[HSE06] Bi5La3O8Te4 (Cm, #8): calculated VBM–CBM gap = 1.66 eV
[r2SCAN linear response, Monte Carlo] PdF2 (palladium(II) fluoride) (I41/amd, #141): Néel point calculated by the linear-response method = 242 K [experiment: PdF2 (Pa-3): Néel temperature = 180 K (roughly, on a precipitate)]
[PBE] PdHfSb (F-43m, #216): mass density = 10.32 g/cm³, atomization energy per atom = 4.79 eV per atom, electronic density of states at the Fermi level N(EF) = 0.59 per eV per atom
[r2SCAN+rVV10] FeCl2 (ferrous chloride) (P31m, #157): maximum magnetic moment on an individual atom = 3.52 μ_B, spontaneous magnetization = 0.00 T, energy by which FM order is favored over the best competing order = -3.9 meV per magnetic atom [experiment: FeCl2 (hexagonal, R-3m): ordered moment = 4.4 μB (for Fe, neutron diffraction); FeCl2 (phase not stated): saturation magnetisation = 0.758 T (single crystal, along c, 1.3 K, field-induced saturation of a metamagnet)]